r²SCAN+U run on Mn3(BO3)2 (Pnnm) finished: rigidity modulus = 53 GPa, tensile modulus = 140 GPa
r2SCAN run on UIr2BeSi (P4/nmm) finished: ρ = 13.85 g/cc, decomposition energy (negative if stable) = 48 meV atom⁻¹, cohesive energy Ec = 6.41 eV/atom, total DOS at the Fermi energy = 0.89 per eV per atom
r2SCAN run on Mn3GaC (Pm-3m) finished: K0 = 115 GPa
r2SCAN run on HfCo5 (P6/mmm) finished: cell volume per atom = 12.8 Å³/atom
r2SCAN run on VOs2 (Pnma) finished: cell volume per atom = 13.9 Å³/atom
r²SCAN+rVV10 run on BaAg2SnSe4 (I222) finished: cell volume per atom = 27.8 Å³/atom; vs experimental value: volume 27.81 Å³/atom (298 K, diffraction)
r2SCAN run on NiMnSbO₆ (C2/m) finished: ρ = 6.07 g/cc, decomposition energy (negative if stable) = 55 meV atom⁻¹, cohesive energy Ec = 4.58 eV/atom, total DOS at the Fermi energy = 0.14 per eV per atom
r2SCAN run on rhabdophane-type lanthanum phosphate finished: ρ = 3.97 g/cc, decomposition energy (negative if stable) = 36 meV atom⁻¹, cohesive energy Ec = 6.38 eV/atom; vs experimental value: LaPO4 (monazite, P21/c): density 5.08 g/cm³ (calculated from cell)
PBE run on lithium aluminum silicide LiAlSi (F-43m) finished: magnetic moment = 0.00 μ_B/atom
r2SCAN run on La-Hg-Ga compound La₂Hg₃Ga (P6/mmm) finished: highest magnetic moment on any atom = 0.09 Bohr magnetons, magnetization = 0.03 T, modulus of the electron spin polarization P(EF) = 15 %, E(lowest non-FM order) − E(FM) = 4 meV per magnetic atom
an optimally tuned hybrid (PBE-based) run on YLF (LiYF₄) (I4₁/a) finished: short-range HFX fraction αSR (tuned) = 44.9 %, Wannier function spread (tuning orbital) = 0.58 Å²
r2SCAN run on LiAlSi2O6 (P1) finished: cell volume per atom = 14.9 Å³/atom; vs experimental value: LiAlSi2O6 (C2/c): volume 9.72 Å³/atom (diffraction)
r2SCAN run on cesium sodium cadmium sulfide CsNaCd₃S₄ (R3m) finished: ΔHf = -0.96 eV/atom
r2SCAN run on SbTeCl (P3m1) finished: cell volume per atom = 32.6 Å³/atom
r2SCAN run on OsO(PO4) (C2/c) finished: ΔHf = -1.70 eV/atom
r²SCAN+rVV10 run on barium scandium vanadium oxide Ba₂ScVO₆ (R-3m) finished: ρ = 5.68 g/cc, decomposition energy (negative if stable) = 121 meV atom⁻¹, cohesive energy Ec = 6.31 eV/atom